formula & symmetry & theory & V/N [Å³/atom] & observed \\
\hline
Ba$_{3}$Ti$_{2}$O$_{7}$ (barium titanium oxide) & I4/mmm & HSE06 & 14 & - \\
BaGe2 & Pnma & HSE06 & 31 & BaGe2 (I41/amd): volume 27.76 Å³/atom (diffraction) \\
Zr$_{3}$TlS (zirconium thallium sulfide) & Cmcm & r²SCAN & 21 & - \\
Er3O2F5 & Pnma & r2SCAN+rVV10 & 12 & - \\
TiV$_{2}$O$_{5}$ (titanium vanadium oxide) & C2/c & r2SCAN+U & 11 & - \\
cubic Ag$_{3}$PO$_{4}$ & - & r2SCANh & 14 & volume 13.68 Å³/atom (diffraction) \\
Mg3WO6 & R3 & r²SCAN & 10 & - \\
MnPdF$_{6}$ (manganese palladium fluoride) & R-3 & r2SCAN+rVV10 & 12 & - \\
Ba$_{12}$Ru$_{3}$WO$_{28}$ (barium ruthenium tungsten oxide) & P-1 & r²SCAN & 16 & - \\
intermetallic Ta$_{2}$MnOs & Fm-3m & r²SCAN & 15 & - \\
CrSiTe$_{3}$ & R-3 & r2SCAN+rVV10 & 28 & - \\
Mg3FeAl9Si5 & P-62m & r²SCAN & 16 & volume 16.80 Å³/atom (diffraction) \\
TlSc$_{31}$O$_{64}$ & Cm & r²SCAN & 11 & - \\
L12 Mn3Sb & Pm-3m & r²SCAN & 16 & - \\
chalcopyrite AlAgSe$_{2}$ & I-42d & r2SCAN+rVV10 & 24 & volume 23.83 Å³/atom (diffraction) \\
PdCr$_{7}$N$_{16}$ (palladium chromium nitride) & P-6m2 & r²SCAN & 9 & - \\
Sr$_{3}$Mg$_{4}$Ge$_{4}$ (strontium magnesium germanide) & Immm & r²SCAN & 24 & - \\
Cu$_{2}$MgIn$_{2}$S$_{5}$ (copper magnesium indium sulfide) & C222$_{1}$ & r2SCAN+rVV10 & 21 & - \\
Nb$_{2}$Cr$_{2}$C$_{3}$ (niobium chromium carbide) & C2/m & r²SCAN & 11 & - \\
Hf5C4O & C2/m & r²SCAN & 12 & - \\
Pd$_{72}$AuSi$_{23}$ (palladium gold silicide) & P1 & r²SCAN & 15 & - \\
EuOBr & P4/nmm & r2SCAN+rVV10 & 20 & volume 20.57 Å³/atom (diffraction) \\
Ba$_{2}$Mg$_{3}$F$_{10}$ (barium magnesium fluoride) & C2/m & r2SCAN+rVV10 & 13 & - \\
intermetallic CaScBi & I4/mmm & r²SCAN & 29 & - \\